DFT results

AlN (P-6m2, #187) by r2SCANh → theoretical direct gap Eg,dir 2.921 eV [observed: AlN (F-43m): smallest direct gap 5.93 eV (film, spectroscopic ellipsometry)]
Zn6SSe3Te2 (P3m1) by PW91 → E_f -0.6 eV atom⁻¹
fcc Ir (Fm-3m) by GFN1-xTB (tight binding) → modulus of rigidity (Hill average) 109.2 GPa, Hill Young's modulus EH 279.4 GPa, elastic stiffness constant C11 349.9 GPa, elastic stiffness constant C12 141.9 GPa, elastic stiffness constant C44 112.7 GPa, Poisson's ratio from the Hill-averaged bulk and shear moduli 0.280 [observed: shear modulus 220 GPa (298 K), Young's modulus 530 GPa, C11 580 GPa (single crystal, 300 K), C12 252 GPa (0 K), C44 256 GPa (fcc, 298 K), Poisson's ratio 0.26]
Au4In7Sb (Amm2, #38) by vdW-DF2 (remark: doubtful) → density of states within about 0.4 eV of the Fermi energy 0.323 states/eV per atom
SbB3N4 (Pmm2, #25) by LDA → density of states within about 0.2 eV of the Fermi energy 0.219 states/eV per atom
B3Nb3N8 (P-6, #174) by GGA-PBEsol → crystal density 4.550 g cm⁻³, mean nearest-neighbour distance 1.680 Å, cell parameter a 7.618 Å, unit cell dimension c 3.073 Å, average distance from the Nb site to its 4 nearest neighbors 1.919 Å
Cu2InAlO4 (P2/m, #10) by GGA-PBE → bulk modulus K 141 GPa
FeB2 (Pnma), -2% biaxial strain in the (010) plane by PET-OMat-S+D3(BJ) (machine-learned potential) (remark: without LO-TO splitting) → top zone-centre optical mode 962 cm⁻¹
CuMnSb (I-4m2) by GGA-PBEsol → mean atomic volume 18 Å³/atom
spinel CdAl2O4 (Fd-3m) by GGA-PBEsol → static dielectric constant ε0 9
LiHP2O6 (R32) by PBE+D3(BJ) → E_f -1.6 eV atom⁻¹
LiInS2 (P3m1, #156) by GGA-PBE → hole conductivity effective mass (directional harmonic mean) 0.871 mₑ, modulus of rigidity (Hill average) 14.53 GPa, Hill Young's modulus EH 37.94 GPa, elastic stiffness constant C11 66.25 GPa, elastic stiffness constant C12 31.68 GPa
SnZnO2 (P4mm, #99) by GGA-PBEsol (remark: doubtful) → average electron effective mass 0.31 mₑ
Ga2Al4N3Sb3 (P3m1) by r2SCAN+rVV10 → mean atomic volume 18 Å³/atom
ZrTiCu2 (Cm) by LDA → theoretical band gap 0.0 eV
ordered Ta0.5Nb0.5C (R-3m, #166), +0.75% isotropic strain within the (0001) plane by LDA → cell parameter a 3.142 Å, unit cell dimension c 15.21 Å, crystal density 11.41 g cm⁻³, mean nearest-neighbour distance 2.209 Å, smallest first-neighbour distance of carbon 2.204 Å, longest C bond length in the first coordination shell 2.222 Å
ordered Sb2Se0.75S0.25 (P3m1, #156) by PBE+D3(BJ) (remark: doubtful) → density of states within about 0.4 eV of the Fermi energy 0.443 states/eV per atom
TaMoN2 (P-3m1) by PET-OMAD-S (machine-learned potential) → E_f -0.9 eV atom⁻¹
SnPtTe4 (P2/m, #10), +1.2% uniaxial strain parallel to [010] by GGA-PBE → mean atomic volume 29 Å³/atom
W2S3Se, sheet by GGA-PBE (remark: doubtful) → ionization energy 5.3 eV
ordered Mg0.5Zn0.5O (P4mm, #99) by GW (G0W0@PBE) → theoretical direct gap Eg,dir 4.712 eV [observed: Mg0.5Zn0.5O (alloy, P63mc): band gap 4.5 eV (film)]
HfSn2SiO8 (Pmmm, #47), +1% isotropic strain within the (001) plane by r²SCAN → average electron effective mass 0.30 mₑ
ZnMg2SnO5 (P3m1, #156) by LDA (remark: doubtful: it includes the strain energy of another functional's geometry) → E_f -2.2 eV atom⁻¹
BaSr2Ti3O9 (Cmmm, #65) by GGA-PBE → average electron effective mass 0.57 mₑ
SnMgO2 (P4mm) by rVV10 (remark: doubtful) → hole conductivity effective mass (directional harmonic mean) 1.721 mₑ
AuO2F6 (P-1, #2), under 8 GPa pressure by r2SCAN+D3(BJ) → cell parameter a 4.505 Å, crystal density 5.987 g cm⁻³, mean nearest-neighbour distance 1.743 Å, ΔV/V0 -15.60 % [observed: AuO2F6 (P-1): a = 4.933, b = 4.973, c = 5.006 Å (diffraction, on the paper's own axes)]
ordered AlP0.5As0.5 (Pmn21, #31) by PET-OMat-S+D3(BJ) (machine-learned potential) → θD^el 442.3 K
Ta2NbN3 (Amm2, #38) by SevenNet-0 (machine-learned potential) → modulus of rigidity (Hill average) 152.2 GPa, Hill Young's modulus EH 395.9 GPa, Poisson's ratio from the Hill-averaged bulk and shear moduli 0.301, polycrystalline longitudinal elastic wave velocity vl 6.540 km s⁻¹, transverse wave speed cT in a polycrystalline solid 3.490 km s⁻¹, θD^el 521.8 K
Ni3Sn2Sb2 (C2/m, #12) by optB88-vdW → mean atomic volume 19 Å³/atom
Se (C2/m, #12) by MACE-MPA-0 (machine-learned potential) (remark: doubtful: it relaxed to a cell whose proportions differ from the given one's by over 8%) → mean atomic volume 23 Å³/atom [observed: Se (P21/c): volume 29.81 Å³/atom (299 K, diffraction)]
Zr2SiPb (Pmn21, #31) by LDA → mean atomic volume 20 Å³/atom
AlCu (R-3m, #166) by GGA-PBEsol → crystal density 5.640 g cm⁻³, mean nearest-neighbour distance 2.581 Å, cell parameter a 2.750 Å, unit cell dimension c 12.21 Å, shortest Cu–X distance (X any atom) 2.581 Å [observed: AlCu (η, C2/m): density 5.31 g/cm³]